We ran HSE06 on Sr6S5Se (space group C2/m, no. 12) and found that its computed band gap is 3.30 eV.
We ran MS-B86bl on ScCu2In3 (space group P6/mmm) and found that its computed band gap is 0.00 eV.
When full-Heusler TaFe2Al (space group Fm-3m) (+0.8% biaxial strain in the (110) plane) is calculated with PBEsol, the computed band gap is 0.19 eV.
We ran r²SCAN+D3(BJ)-ATM on Cs2OsO2Cl4 (space group C2/m, no. 12) and found that its computed band gap is 2.01 eV.
We ran HSE06 on ZrCo5 (space group F-43m, no. 216) and found that its computed band gap is 0.00 eV.
We ran AM05 on SnSi5C6 (space group P3m1) (-2.4% biaxial strain in the (0001) plane, other dimensions held) and found that its computed band gap is 0.37 eV.
When HfV2B6 (space group P6/mmm, no. 191) is calculated with r²SCAN, the computed band gap is 0.00 eV.
We ran DD-RSH-CAM on BeZnS2 (space group R3m) (-0.8% biaxial strain in the (0001) plane) and found that its computed band gap is 4.32 eV.
We ran HSE06 on MgZn4Al2 (space group C2/m, no. 12) and found that its computed band gap is 0.00 eV.
We ran DD-r²SCANH on CsBrF2 (space group Pnnm, no. 58) ((010) biaxial strain, ε = +1%) and found that its computed band gap is 7.98 eV.
When MgYAuGa (space group F-43m, no. 216) (uniaxially strained by +2% along [110]) is calculated with PBEsol, the computed band gap is 0.00 eV.
We ran r²SCAN+SOC on Ag6TeSe6 (space group R-3m, no. 166) and found that its computed band gap is 0.00 eV.
We ran HSE06 on Zr2RuGe (space group P2_1/m, no. 11) (at the lattice parameters of Zr2CoGe) and found that its computed band gap is 0.00 eV.
When K2HSCl (space group P2_1/m, no. 11) (at the lattice parameters of K2HSBr) is calculated with HSE06, the computed band gap is 4.49 eV.
We ran AM05 on VAg3Au (space group Cmcm, no. 63) (remark: not the ground state; doubtful) and found that its computed band gap is 0.00 eV.
We ran HSE06 on NbMoN2 (space group Pmc2_1, no. 26) and found that its computed band gap is 0.00 eV.
We ran DD-r²SCANH on ordered GaSe0.75S0.25 (space group Cm, no. 8) and found that its computed band gap is 2.33 eV.
We ran RS-DDH on zinc-blende GaN (space group F-43m) (-1% biaxial strain in the (110) plane) and found that its computed band gap is 3.14 eV. When unstrained GaN (zincblende, F-43m) is measured, the band gap is 3.3 eV (0 K, direct).
We ran HSE06 on chalcopyrite AgAlS2 (space group I-42d) (+2% uniaxial strain along [001]) and found that its computed band gap is 3.16 eV. Experiment gives unstrained AgAlS2 (chalcopyrite, I-42d) a band gap of 3.13 eV.
When Al2ZrO5 (space group Cmcm) (-1% biaxial strain in the (001) plane) is calculated with sX-LDA, the computed band gap is 6.33 eV.
We ran HSE06 on Ti4ZnC2S (space group P-6m2) and found that its computed band gap is 0.00 eV.
When NbTe (space group P63/mmc) is calculated with HISS, the computed band gap is 0.00 eV.
We ran HSE06 on MgSc2O4 (space group Cmce) and found that its computed band gap is 5.22 eV.
We ran HSE06+D3(BJ) on β-magnesium dichloride (space group P-3m1, no. 164) and found that its computed band gap is 7.01 eV. When MgCl2 (R-3m) is measured, the band gap is 7.5 eV (estimated from Cl K X-ray emission and absorption spectra).
When LiYTe2 (space group P-3m1, no. 164) is calculated with HSE06, the computed band gap is 1.61 eV.
We ran PBEsol on HfZrTaNbGe2 (space group C2/c, no. 15) and found that its computed band gap is 0.00 eV.
We ran MS2 on YIrGa5 (space group P4/mmm, no. 123) and found that its computed band gap is 0.00 eV.
We ran MS2 on Sc3ZrSn2 (space group P-4m2, no. 115) and found that its computed band gap is 0.00 eV.
When LaH2I (space group P-3m1, no. 164) (+1.8% [11-20]/[0001] shear strain) is calculated with HSE06+D3, the computed band gap is 2.99 eV.
We ran r²SCAN+D3(BJ) on barium bromoiodide (space group Pnma, no. 62) and found that its computed band gap is 3.94 eV. Experimentally, it has an optical gap of 5.35 eV (exciton peak in VUV luminescence excitation spectrum).
When LiInSe2 (space group P-4m2) is calculated with r²SCAN50, the computed band gap is 4.77 eV. Experiment gives LiInSe2 (Pna21) a band gap of 2.86 eV.
When Zn4SeTe3 (space group R3m) is calculated with LDA, the computed band gap is 0.62 eV.